Calculated properties

With vdW-DF-cx, we obtain for hexagonal ScNbSe2Te2 [P-6m2, #187] (at the lattice parameters of YNbSe2Te2) a density of states N(E) averaged over approximately EF ± 0.2 eV of 0.975 states/eV per atom.

Calculations on Mo2N [R-3m] with GGA-PBEsol yield a V/N of 12 Å3/atom. Measurements on Mo2N (I41/amd) find a volume of 11.76 Å³/atom (diffraction).

Calculations on hexagonal niobium phosphide [P6_3/mmc, #194] (starting from the NiAs-type structure) with WC yield a density of states N(E) averaged over approximately EF ± 0.2 eV of 0.404 states/eV per atom.

With HSE06@PBE, we obtain for thortveitite-type In2Ge2O7 [C2/m] (+1% uniaxial strain along [001]) a calculated energy band gap of 3.7 eV. Experiment gives unstrained In2Ge2O7 (C2/m) a band gap of 4.43 eV.

Calculations on trigonal lanthanum silver oxysulfide [P3m1, #156] (ε_[1-100] = +1.2%, uniaxial) with PET-OMAD-S (machine-learned potential) yield a V/N of 21 Å3/atom. When unstrained LaAgOS (P4/nmm) is measured, the volume is 18.74 Å³/atom (diffraction).

Calculations on Ti4C3N [Pm-3m] with r²SCAN yield a VRH Poisson's ratio of 0.198, a longitudinal sound velocity vl (polycrystalline) of 10.51 km s⁻¹, a polycrystalline shear wave velocity of 6.448 km s⁻¹ and an elastic-constant Debye temperature TD of 984.1 K.

Calculations on hexagonal Pd6SiGe2 [P-6, #174] with GGA-PBEsol yield a density of states N(E) averaged over approximately EF ± 0.2 eV of 0.230 states/eV per atom.

Calculations on trigonal KAuSeO6 [P312, #149] (12 GPa) with PBEsol+D3 yield a V/N of 12 Å3/atom.

With GGA-PBE, we obtain for orthorhombic In3Al2As2Sb3 [Imm2, #44] a V/N of 31 Å3/atom.

Calculations on trigonal In4Te2SeS [P3m1, #156] ((0001) in-plane biaxial strain of -1.5%, no out-of-plane cell relaxation) with PBE+D3(BJ) yield a calculated energy band gap of 0.2 eV.

Calculations on orthorhombic ordered Ge0.5Si0.5O2 [Cmmm, #65] (ε_[100] = +2.4%, uniaxial) with GGA-PBEsol yield a lowest zone-centre optic mode frequency (negative when imaginary) of 186.2 cm^-1 and an average electronic part of the relative permittivity of 3.950.

With GGA-PBEsol, we obtain for trigonal Al3NSb2 [P3m1, #156] a V/N of 22 Å3/atom.

Calculations on Cd2Hg2S3Se [Pmm2] with MS2 (remark: doubtful: it includes the strain energy of another functional's geometry) yield an enthalpy of formation of -0.3 eV atom⁻¹.

Calculations on an atomically thin sheet of PdTaNbTe6 with SevenNet-l3i5 (machine-learned potential) yield an enthalpy of formation of -0.4 eV atom⁻¹.

With PET-OMat-S (machine-learned potential), we obtain for trigonal Ga3PAsSb [P3m1, #156] a V/N of 25 Å3/atom.

Calculations on orthorhombic Li2ZnSnS4 [Pmn2_1, #31] with SCAN (remark: doubtful: it includes the strain energy of another functional's geometry) yield an enthalpy of formation of -1.0 eV atom⁻¹.

With SCAN, we obtain for tetragonal magnesium metastannate [I4/mcm, #140] (remark: doubtful: it includes the strain energy of another functional's geometry) an enthalpy of formation of -2.0 eV atom⁻¹.

With WC, we obtain for hexagonal boron nitride (3 GPa) a calculated energy band gap of 3.1 eV. Experiment gives BN (hexagonal, P63/mmc) at ambient pressure a band gap of 6.4 eV (approximate).

Calculations on TiO2 [P21/c] (on the lattice of HfO2) with GGA-PBEsol (remark: doubtful: a control may not isolate what it is meant to, or may not be quite as described; without LO-TO splitting) yield a highest-frequency Γ mode without LO–TO splitting of 769 cm^-1. Measurements on unstrained TiO2 (rutile, P42/mnm) find a highest zone-centre phonon of 24.78 THz, or 826.6 cm⁻¹ (B2g mode, Raman scattering).

Calculations on orthorhombic Li8SiGeO8 [Amm2, #38] (ε_[010] = +0.8%, uniaxial) with GGA-PBEsol yield a longest center-to-vertex distance in the Si coordination polyhedron of 1.664 Å and an average lateral strain of -0.188 %.

Calculations on monoclinic CoIr2NiSi4 [Pm, #6] with GGA-PBE yield an a-axis length of 5.305 Å, a lattice parameter b of 3.324 Å, a length of lattice vector c of 6.086 Å, a mass density of 9.506 g/cc, an avg. NN distance rNN of 2.353 Å and a conventional unit cell angle β of 90.05 °.

With HSE06@PBE, we obtain for monoclinic BaNCSCl [P2_1/m, #11] (ε_[010] = +3%, uniaxial) a calculated direct band gap of 5.442 eV.

With r²SCAN, we obtain for rhombohedral InAlO3 [R32, #155] (R32-ordered, unlike-pair fraction 12%) a calculated energy band gap of 2.8 eV.

Calculations on HfTa3O8 [C2/m] with GGA-PBEsol yield a density of states N(E) averaged over approximately EF ± 0.4 eV of 0.430 states/eV per atom.

Calculations on Heusler TiNi2Al with LDA yield a mass density of 6.638 g/cc, an avg. NN distance rNN of 2.500 Å, an a-axis length of 5.773 Å and an average Ni-site bond length (8 nearest neighbors) of 2.500 Å. When it is measured, the density is 6.38 g/cm³ (DO3) and a = 5.895 Å (Heusler, fully ordered, Guinier X-ray powder diffraction).

With GFN1-xTB (tight binding), we obtain for tetragonal Ti2CN [P4/mmm, #123] ((100) plane strained biaxially by +1%) a V/N of 10 Å3/atom.

With GGA-PBEsol, we obtain for orthorhombic ordered Mg0.4Zn0.6O [Imm2, #44] (ε_[100] = -3%, uniaxial) (remark: doubtful) a harmonic average of the effective mass of holes over crystal directions of 0.761 mₑ.

With GGA-PBE, we obtain for cubic Ca3SnO [Pm-3m, #221] (at the lattice parameters of Sr3SnO) a GH of 26.23 GPa, an aggregate Young's modulus Y (VRH) of 55.36 GPa, a C11 of 44.90 GPa, a C12 of 8.67 GPa, a C44 of 33.61 GPa and a VRH Poisson's ratio of 0.055.

With SCAN, we obtain for tetragonal MnFePt6 [P4/mmm, #123] ((100) plane strained biaxially by -1.6%) a magnetic moment of 1.2 Bohr magnetons per atom.

Calculations on InAl2BP4 [P3m1] (-0.75% uniaxial strain along [0001]) with HSE06@PBE yield a calculated energy band gap of 0.9 eV.

With TPSS, we obtain for tetragonal potassium niobate a V/N of 13 Å3/atom. In experiments on it, the volume is 12.98 Å³/atom (diffraction).

With GGA-PBEsol, we obtain for rock-salt zirconium nitride [Fm-3m, #225] ((110) in-plane biaxial strain of +4.5%, no out-of-plane cell relaxation) (remark: without LO-TO splitting) a highest-frequency Γ mode without LO–TO splitting of 436 cm^-1.